First-principles data

With PET-OMat-S (machine-learned potential), we obtain for intermetallic LiIrAl2 in Fm-3m a V/N of 13.7 Å³/atom. In the lab, it shows a volume of 13.54 Å³/atom (diffraction).

With SCAN, we obtain for SbInNi2O6 in R3 a computed band gap of 1.09 eV.

Calculations on CsCl-type ScAl with SevenNet-0 (machine-learned potential) yield a GH of 13.76 GPa, a polycrystalline Young's modulus (Hill) of 39.20 GPa, an elastic modulus C11 of 89.53 GPa, an elastic modulus C12 of 85.83 GPa, an elastic modulus C44 of 37.44 GPa and a polycrystalline Poisson's ratio ν (Hill average) of 0.425.

With SevenNet-0 (machine-learned potential), we obtain for InGa4Al3N8 in Cm a frequency of the lowest Γ-point optical mode (negative values denote imaginary frequencies) of 98.38 cm^-1.

Calculations on a sheet of HfPtSe3Te (biaxial in-plane strain ε = +1.6%) with PBEsol (remark: doubtful) yield a CBM depth below vacuum of 4.59 eV.

Calculations on ε-indium monoselenide in P-6m2 with PET-MAD-S 1.6+D3(BJ) (machine-learned potential) yield a ΔHf of -0.67 eV/atom. When InSe (phase not stated) is measured, the formation enthalpy is -28.2 kcal/mol (298 K, combustion calorimetry).

With PBEsol, we obtain for zinc cobalt telluride (ZnCoTe2) in Pmmm a V/N of 20.0 Å³/atom.

With PET-OMAD-S (machine-learned potential), we obtain for wurtzite silicon carbide (+2% equibiaxial strain in (0001)) a V/N of 10.7 Å³/atom. Measurements on unstrained SiC (P63mc) find a volume of 10.34 Å³/atom (diffraction).